Computed values

Compound  Space group  System  Method  Remark  Theoretical smallest direct gap [eV]  expt.
β-silicon carbide  -  -1.2% uniaxial strain parallel to [001]  PBE0  -  6.536  unstrained SiC (3C, F-43m): smallest direct gap 6.0 eV (298 K)
TiSi₃O₈  C2/m  under biaxial strain of +2.25% in the (010) plane  HSE  -  3.657  -
WSSe  Cm  -1.5% uniaxial strain along [010]  rev-vdW-DF2  -  1.329  WSSe (alloy, P63/mmc): optical gap 1.77 eV (1 layer, micro-photoluminescence peak)
w-boron nitride  P6₃mc  -2.25% biaxial (0001) strain at constant perpendicular cell length  GGA-PBEsol  -  8.071  BN (hexagonal (h-BN), P63/mmc): smallest direct gap 6.45 eV (film, doped, 300 K, photocurrent excitation spectroscopy)
MoS2  -  sheet, +1.6% uniaxial strain in its plane, at right angles to a shortest lattice vector  PW91  -  1.618  -
GaScYN₃  Imm2  in the unit cell of YScInN₃  PW91  -  1.538  -
CsI (cesium iodide)  Fm3̄m  +3% biaxial (001) strain at constant perpendicular cell length  LAK  -  4.024  unstrained CsI (Pm-3m): band gap 6.2 eV
BiNaTe₂  I4₁/amd  shear strain of +2.25% between the [110] and [001] directions  HSE  doubtful: the cells may differ in a second way, such as a distortion that only some of them made, so their differences needn't come from the stated change  1.009  -
CaCd2P2  P-3m1  +2% biaxial strain in the (0001) plane, other dimensions held  HSE06@PBE  -  1.463  unstrained CaCd2P2 (P-3m1): band gap 1.58 eV (powder, photoluminescence)
YTaO₄ (yttrium tantalate)  P4̄m2  -  GW (G0W0@PBE)  -  4.231  YTaO4 (C2/c): band gap 5.0 eV (transmittance)
Bi₂Te₃ (bismuth(III) telluride)  -  2D slab  GLLB-SC  -  2.058  -
K₂Si₂O₅ (potassium disilicate)  I4₁/a  -  PBE0@PBE  -  6.971  -